r2SCAN+rVV10 predicts that Ni2GeTe5 (space group R3m, rhombohedral) has a magnetic moment of 0.00 μB per atom.

r2SCAN+rVV10 gives FrNdZnPo3 (space group Cmcm) (remark: 4f levels left out) a calculated band gap of 1.11 eV.

r2SCAN+U gives MgNiBO4 (space group Pnma) (remark: the magnetic order is undecided) a magnetic moment of 0.14 μB per atom.

DFT (r2SCAN) predicts that YTi4Mn2 (space group I4/mmm, tetragonal) has a magnetic moment of 0.00 μB per atom.

r2SCAN+U predicts that Cu3FeRh4O9 (space group P1) has a formation energy of -0.88 eV per atom.

DFT (r2SCAN) predicts that Ti4MoGe3 (space group I4/mcm, tetragonal) has a volume of 15.7 Å³ per atom.

r2SCAN+U gives W4B6O15 (space group R3, rhombohedral) a shear modulus of 37 GPa and a Young's modulus of 93 GPa.

Experimentally, Ge (Fd-3m) has a volume of 22.63 Å³/atom (diffraction). DFT (r2SCAN) gives Ge (space group P2_1, monoclinic) a volume of 20.9 Å³ per atom.

DFT (r2SCAN) gives W2MoSi3 (space group P4/nmm, tetragonal) a bulk modulus of 249 GPa.

r2SCAN+rVV10 gives the (310) surface of GaSn3Sb (space group C2/m, monoclinic) a surface energy of 0.74 J/m².

the RPA on two polymorphs gives ZnAl2Se4 (space group I-4, tetragonal) a correction by the RPA to the energy above the start of 0.0 meV per atom, an energy above the start by the RPA of 0.0 meV per atom and a lowering by the RPA of the energy above the start of 0.0 meV per atom.

r2SCAN+rVV10 gives the (01-13) surface of As2Te3 (space group P31) a surface energy of 0.32 J/m².